Computed values

1. K2Be(SeO4)2·2H2O [P21/c], (110) surface, ending in OH (out of O3H3) over H (out of SeH), O (out of O2H), OH (out of O2H), Se (out of SeH), O2H2 (out of O3H3) and 2 O, from the bulk band edges: r²SCAN electron affinity 2.9 eV
2. monoclinic CuNbO$_3$ [P2$_1$/c], W-on-Nb substitution ($\mathrm{W_{Nb}}$): r2SCAN with HSE06 band edges (remark: further charges may be stable) unpaired electrons (charge +1) 0.00, unpaired electrons (charge 0) 1
3. Y2Ge3 [Immm], (011) surface, ending in half a plane of Ge over Y: r²SCAN outer atoms move out from slab middle (Ge) -0.63 Å
4. Zr$_{0.25}$Sc$_{0.75}$Ir$_3$B$_4$ [P6$_3$/m], disordered solid solution: r²SCAN energy of formation -0.6 eV/atom
5. monoclinic BiCdS$_2$Br [C2/m], Tb-on-Cd substitution ($\mathrm{Tb_{Cd}}$), site 2c at 0 0 0.5: r2SCAN with HSE06 band edges (remark: further charges may be stable; 4f levels left out) transition level above valence band (+1/0) 2.57 eV, transition level below conduction band (+1/0) 0.01 eV
6. monoclinic IrP$_2$ [P2$_1$/c], Ir vacancy ($\mathrm{V_{Ir}}$): r2SCAN with HSE06 band edges (remark: further charges may be stable) transition level above valence band (0/-1) 0.86 eV, transition level below conduction band (0/-1) 0.30 eV
7. bixbyite Y$_2$O$_3$ [Ia$\bar{3}$], diffusion of the $\mathrm{Hf_{Y}}$-$\mathrm{V_{Y}}$ complex, -2 charge state: r²SCAN migration barrier (in all three dimensions) 3.47 eV, top of the highest hop in which the guest moves 3.47 eV
8. monoclinic Ba$_2$P$_2$S$_6$ [P2$_1$/c], Ba vacancy ($\mathrm{V_{Ba}}$): r2SCAN+rVV10 with HSE06 band edges unpaired electrons (charge +2) 0.00, unpaired electrons (charge +1) 1, unpaired electrons (charge -2) 0.00
9. (100) A15 V$_3$Si surface [Pm$\bar{3}$n], V-terminated, with V$_2$Si beneath: r²SCAN work function 3.5 eV; vs measured: V3Si (A15 (beta-tungsten structure), Pm-3n): work function 4.4 eV ((001) face, previous measurement quoted)
10. (100) cubic HoCd surface [Pm$\bar{3}$m], Ho-terminated, with Cd beneath: r²SCAN work function 3.1 eV
11. hexagonal Mn$_2$Ge [P6$_3$/mmc], zinc dissolved at low concentration: r²SCAN (remark: it replaces Ge; with a chemical potential of -0.36 eV for the replaced atom) heat of solution from its element -0.25 eV
12. SrMg2Bi2 [P-3m1], (0001) surface, ending in Mg over Bi, from the bulk band edges: HSE06 ionization energy 3.9 eV
13. fluorite-type CaF$_2$ [Fm$\bar{3}$m], diffusion of the $\mathrm{Li_{Ca}}$-$\mathrm{V_{Ca}}$ complex, -3 charge state: HSE06 (remark: The guest and the vacancy have formal charges of one sign, so they may repel, and be kept together only by the definition) migration barrier (in all three dimensions) 1.66 eV
14. orthorhombic RbAgSe$_4$ [P2$_1$2$_1$2$_1$], Sb-on-Se substitution ($\mathrm{Sb_{Se}}$), site 4a at 0.14 0.36 0.82, in the growth that favours it most: r2SCAN+rVV10 with HSE06 band edges formation energy with Fermi level in mid gap 1.24 eV
15. monoclinic RuAsSe [P2$_1$], Sb-on-Se substitution ($\mathrm{Sb_{Se}}$), site 2a at 0.35 0.88 0.88: HSE06 (remark: further charges may be stable) transition level above valence band (0/-1) 0.30 eV, transition level below conduction band (0/-1) 1.39 eV
16. tetragonal CaIrZn$_3$ [P4/nmm], tin dissolved at low concentration: r²SCAN (remark: it replaces Zn; with a chemical potential of -0.19 eV for the replaced atom) heat of solution from its element -0.21 eV